r2SCAN run on Ti3Ta7 [C2/m, monoclinic] finished: volume = 17.8 Å³/atom
PBEsol run on TiNbBi [P4/nmm, tetragonal] finished: volume = 19.2 Å³/atom
PBEsol run on Pt5Ge [C2/m, monoclinic] finished: volume = 15.1 Å³/atom
r2SCAN run on barium metaniobate [Pmma, orthorhombic], +0.8% biaxial strain in the (010) plane finished: volume = 14.3 Å³/atom [experiment: unstrained BaNb2O6 (P21/c): volume = 13.86 Å³/atom (diffraction)]
r2SCAN run on ZnHgSSe [P3m1, trigonal], -4.5% biaxial strain in the (10-10) plane finished: volume = 23.3 Å³/atom
PBEsol run on InAuAs2 [C2/m], +0.8% biaxial strain in the (001) plane finished: volume = 21.7 Å³/atom
PBEsol run on IrCo5Pt2 [Amm2, orthorhombic] finished: volume = 12.2 Å³/atom
r2SCAN+D3(BJ) run on C8H2Cl4O4 [C2/m, monoclinic], at 3 GPa finished: volume = 12.3 Å³/atom